Computed values

At the DFT-PBEsol level, an I dopant on a Se site in tetragonal Mg2SSe in No. 115 (site fraction 1/8) (remark: doubtful) shows a substitution energy of 1.83 eV.
At the DFT-r2SCAN level, the (0001) surface of ZrTi3 in P63/mmc (9.4 Å film) (remark: doubtful: it includes the strain energy of another functional's geometry) shows a surface energy of 2.03 J/m².
According to PET-OMat-S (machine-learned potential), trigonal MgHgZnTe3 in No. 156 has a shear modulus (Hill average) of 14.47 GPa, a Young's modulus (Hill average) of 38.34 GPa, an elastic constant C11 of 59.36 GPa, an elastic constant C12 of 27.03 GPa, an elastic constant C13 of 22.96 GPa and an elastic constant C33 of 63.19 GPa.
At the DFT-HSE06 level, orthorhombic CaMgSi in No. 62 shows a theoretical band gap of 0.23 eV. In the lab, CaMgSi (Pnma) shows a band gap of 0.26 eV (photoemission).
According to PET-OMat-S+D3(BJ) (machine-learned potential), double perovskite Cs2AgInBr6 has a formation energy of -1.42 eV per atom.
At the DFT-PBEsol level, triclinic La8O4Se7S in No. 1 shows a mean distance from S to its 4 nearest neighbours of 2.945 Å.
According to DFT-r2SCAN, monoclinic Al6P2Sb3As in No. 8 (remark: doubtful) has a hole mass (harmonic mean over directions) of 0.334 m_e.
At the DFT (LDA) level, a Cu dopant on a Ni site in tetragonal LaNiBN in No. 129 (site fraction 1/8) shows a substitution energy of 0.95 eV.
At the DFT-PBE level, the (110) surface of Cs2ScInF6 in Fm-3m (6.7 Å film) shows an ionization potential of 5.75 eV.
At the DFT-PBE level, the orthorhombic CoWP(010) surface in No. 62 (3.8 Å thick) shows a surface energy of 2.24 J/m².
At the DFT-PBEsol level, a neutral Nb antisite on the W site in tetragonal TiNbW2Al12 in No. 139 (calculated in a cell of 32 atoms) shows a mean outward shift of the defect site's first shell of neighbours of 0.013 Å and a largest shift of a host atom of 0.014 Å.
According to LAK, a neutral Mo antisite on the S site (next to 3 Mo) in hexagonal TaMoS4 in No. 187 (calculated in a cell of 24 atoms) has a density of states within about 0.4 eV of the Fermi level of 0.334 states/eV per atom.
At the SevenNet-0+D3(BJ) (machine-learned potential) level, orthorhombic NaLi5CdCl8 in No. 71 shows a transverse speed of sound in a polycrystal of 2.671 km/s and an elastic Debye temperature of 334.3 K.
According to DFT-PBEsol, the TiAl3-type Pd3In(100) surface (4.1 Å thick) has a density of states within about 0.2 eV of the Fermi level of 0.611 states/eV per atom.
According to SevenNet-l3i5 (machine-learned potential), the (11-20) surface of CsVBr3 in P63/mmc (11.2 Å film) (remark: not the ground state) has a surface energy of 0.07 J/m².
At the r2SCAN+D4 level, a sheet of BiSbSe2Te in R3m (1 layer) shows an ionization potential of 5.76 eV.